## La2Ni5Cu5 (Amm2), -4.5% biaxial strain in the (001) plane, other dimensions held
DFT (PBE) results
N(E) within ~0.4 eV of EF: 0.480 states/eV per atom
E_strain: 58.05 meV/atom
average in-plane normal stress (+ tensile, − compressive): -15.20 GPa

## Mo2WN3 (#194)
DFT (PBE) results
N(E) within ~0.4 eV of EF: 0.459 states/eV per atom

## ReMo2TaS8 (#25), (010)-plane biaxial strain: -0.5%
r2SCAN+D3(BJ) results
N(E) within ~0.4 eV of EF: 0.370 states/eV per atom
E_strain: 0.849 meV/atom
average in-plane normal stress (+ tensile, − compressive): -1.349 GPa

## FeScGe (#189), magnetic ordering: ferromagnetic
DFT (PBE) results
N(E) within ~0.4 eV of EF: 0.954 states/eV per atom
spin polarization near the Fermi level: -44.70 %
maximum spin magnetic moment on a single atom: 1.981 μB
measured: FeScGe (hexagonal Fe2P-type, P-62m): ordered moment = 0.53 μB (single crystal, for Fe, 4 K, single-crystal neutron diffraction)

## WTa3C4 (#15)
r2SCAN+rVV10 results
N(E) within ~0.4 eV of EF: 0.297 states/eV per atom

## Mn3Mg2LiO8 (#160), pressure: 5 GPa
DFT (PBEsol) results
N(E) within ~0.4 eV of EF: 0.209 states/eV per atom
spin polarization near the Fermi level: -91.99 %
maximum spin magnetic moment on a single atom: 2.478 μB

## Ir3TiO8 (#65), -2% axial strain in the [001] direction
DFT (PBEsol) results
remark: doubtful: the average over energy may be far from the value at the Fermi level itself, and can even change the other way
N(E) within ~0.4 eV of EF: 0.405 states/eV per atom

## AlB3N4 (#187)
r2SCAN meta-GGA results
N(E) within ~0.4 eV of EF: 0.100 states/eV per atom

## nickel(II) oxide (NiO), two-dimensional crystal
DFT (PBEsol) results
N(E) within ~0.4 eV of EF: 0.886 states/eV per atom
spin polarization near the Fermi level: -41.06 %
maximum spin magnetic moment on a single atom: 0.851 μB

## Al2CuCo (#156)
DFT-LDA results
N(E) within ~0.4 eV of EF: 0.620 states/eV per atom
spin polarization near the Fermi level: -25.96 %
maximum spin magnetic moment on a single atom: 1.583 μB

## BiPb11 (#25), +1.6% axial strain in the [001] direction
DFT (PBE) results
remark: doubtful
N(E) within ~0.4 eV of EF: 0.468 states/eV per atom

## Sn3Cd3Zn2O8 (#99)
RPBE+D3 results
N(E) within ~0.4 eV of EF: 0.166 states/eV per atom

## WSiC2 (P3m1)
DFT (PBEsol) results
N(E) within ~0.4 eV of EF: 0.336 states/eV per atom

## Co7Si4 (#187), magnetic ordering: ferromagnetic
DFT-LDA results
remark: doubtful: the average over energy may be far from the value at the Fermi level itself, and can even change the other way
N(E) within ~0.4 eV of EF: 1.120 states/eV per atom

## HfTiV2O8 (C222)
r2SCAN meta-GGA results
remark: doubtful
N(E) within ~0.4 eV of EF: 0.406 states/eV per atom
spin polarization near the Fermi level: 99.46 %

## ordered PtIn1.5Al0.5 (#65)
DFT (PBEsol) results
N(E) within ~0.4 eV of EF: 0.394 states/eV per atom

## CoNi4Si10 (Immm)
DFT (PBEsol) results
remark: doubtful: the average over energy may be far from the value at the Fermi level itself, and can even change the other way
N(E) within ~0.4 eV of EF: 0.220 states/eV per atom

## NbZrHf2O8 (#25), (001)-plane biaxial strain: +1%
DFT (PBEsol) results
remark: doubtful: the average over energy may be far from the value at the Fermi level itself, and can even change the other way
N(E) within ~0.4 eV of EF: 0.251 states/eV per atom

## Ni8GeSi7 (Pm), -1.5% biaxial strain in the (100) plane
r2SCAN meta-GGA results
N(E) within ~0.4 eV of EF: 0.253 states/eV per atom
E_strain: 4.943 meV/atom
average in-plane normal stress (+ tensile, − compressive): -4.365 GPa

## V2Mo2SSe7 (P3m1)
DFT (PBE) results
N(E) within ~0.4 eV of EF: 0.287 states/eV per atom
spin polarization near the Fermi level: -20.25 %
maximum spin magnetic moment on a single atom: 0.850 μB

## AgNi4Pt2Fe5 (#25)
DFT (PBEsol) results
N(E) within ~0.4 eV of EF: 0.861 states/eV per atom
spin polarization near the Fermi level: -46.45 %
maximum spin magnetic moment on a single atom: 2.798 μB

## Ru3NbO8 (#148)
DFT (PBE) results
N(E) within ~0.4 eV of EF: 0.684 states/eV per atom

## ordered TiNiGe0.5Si0.5 (#11)
WC results
remark: doubtful: the average over energy may be far from the value at the Fermi level itself, and can even change the other way
N(E) within ~0.4 eV of EF: 0.553 states/eV per atom

## ordered W0.5Mo0.5Te2 (#11), (001)-plane biaxial strain: +2.4%
optB88-vdW results
N(E) within ~0.4 eV of EF: 0.364 states/eV per atom

## Mg14AlGa (Amm2)
r2SCAN meta-GGA results
N(E) within ~0.4 eV of EF: 0.359 states/eV per atom

## Nb3AsP2 (#8), Cm-type order, 25% pairs of dissimilar atoms
DFT-LDA results
N(E) within ~0.4 eV of EF: 0.273 states/eV per atom

## Ni5Pt2IrSi8 (#6), (001)-plane biaxial strain: -1.2%
DFT-LDA results
N(E) within ~0.4 eV of EF: 0.260 states/eV per atom

## NbTiO4 (#51), -2.25% uniaxial deformation along [010], cell otherwise fixed
DFT (PBEsol) results
remark: doubtful: the average over energy may be far from the value at the Fermi level itself, and can even change the other way
N(E) within ~0.4 eV of EF: 0.593 states/eV per atom

## CuPt2Fe (#47), +2% axial strain in the [010] direction
DFT (PBEsol) results
N(E) within ~0.4 eV of EF: 0.736 states/eV per atom
maximum spin magnetic moment on a single atom: 3.080 μB
E_strain: 2.766 meV/atom
uniaxial stress (tension positive): 3.341 GPa

## WNbS4 (P21/m), at 6 GPa
DFT-LDA results
N(E) within ~0.4 eV of EF: 0.363 states/eV per atom

## Hf2Si4C5 (#166), keeping the Ta2Si4C5 lattice
DFT-LDA results
N(E) within ~0.4 eV of EF: 0.194 states/eV per atom

## antimony arsenide (SbAs) (#10)
DFT (PBEsol) results
N(E) within ~0.4 eV of EF: 0.220 states/eV per atom
energy difference ΔE with respect to the R3m ordered configuration: 34.86 meV/atom